Calculated properties

Within r2SCAN+rVV10, RhFe₅ [C2/m] (remark: doubtful: it includes the strain energy of another functional's geometry) is found to have a formation energy of -0.11 eV/atom. Within r2SCAN meta-GGA, InAgAuPd [I-4m2] ((100) biaxial strain, ε = -1.2%) (remark: without LO-TO splitting) is found to have a highest zone-center phonon frequency of 164 cm-1. CrW₃ [Cmmm] was studied in r2SCAN+rVV10, where its volume equals 14.8 Å³/atom. half-Heusler PtHfGe (pressure: 5 GPa) was studied in HSE06 hybrid DFT, where its calculated band gap equals 1.60 eV. Within r2SCAN+D3(BJ)-ATM, Rb₅CsOTe₂ [Cm] (remark: doubtful) is found to have a hole mass (harmonic mean over directions) of 5.442 m_e. Within DFT (PBEsol), W₂BiAuO₈ [I-4] is found to have a bulk modulus of 91 GPa. Within PET-MAD-S 1.6 (machine-learned potential), CdZnZrLu [I4/mmm] (remark: without LO-TO splitting) is found to have a highest zone-center phonon frequency of 167 cm-1. CuMoCo [P4/nmm] was studied in r2SCAN meta-GGA, where its lowest optical phonon at the zone centre (negative if imaginary) equals 109.1 cm⁻¹. In₂AlGaSb₄ [Cm] was studied in SevenNet-0 (machine-learned potential) (remark: without LO-TO splitting), where its highest zone-center phonon frequency equals 280 cm-1. Within r2SCAN+SOC, Cu₃Pd [Cmcm] is found to have a volume of 12.5 Å³/atom. As measured, Cu3Pd (P4/mmm) has a volume of 12.50 Å³/atom (diffraction). NiMnCo₂B₂ [Fmm2] (+1.5% shear deformation between [001] and [100]) was studied in AM05, where its density of states within about 0.2 eV of the Fermi level equals 0.994 states/eV per atom, its spin polarisation near the Fermi level equals -38.31 % and its largest spin moment on one atom equals 2.445 μB. Sc4OSe3 [Cmmm] was studied in DFT (PBEsol) (remark: doubtful), where its electron-phonon coupling constant λ equals 0.334 and its electrons' mean free path at 300 K equals 3.763 nm. Within HSE06 hybrid DFT, CsGeBr₃ [Pnma] is found to have a calculated band gap of 3.34 eV. Fe₃N₂ [I4/mmm] (uniaxially strained by +1.5% along [100], zero transverse strain) was studied in r2SCAN meta-GGA (remark: not the ground state; doubtful: the cells may be in different spin or electronic states, so their differences needn't come from the stated change), where its density of states within about 0.4 eV of the Fermi level equals 0.721 states/eV per atom, its highest zone-centre vibration of the computed cell equals 642.7 cm⁻¹, its largest spin moment on one atom equals 3.073 μB, its energy relative to the unstrained cell equals -5.469 meV/atom and its uniaxial stress, positive in tension equals 4.501 GPa. TiSi₅C₆ [P3m1] was studied in vdW-DF-cx, where its mean electron effective mass equals 1.31 m_e. Within DFT (PBEsol), ZrHfAsN [R3m] is found to have a density of states within about 0.4 eV of the Fermi level of 0.130 states/eV per atom and a highest zone-centre vibration of the computed cell of 495.2 cm⁻¹.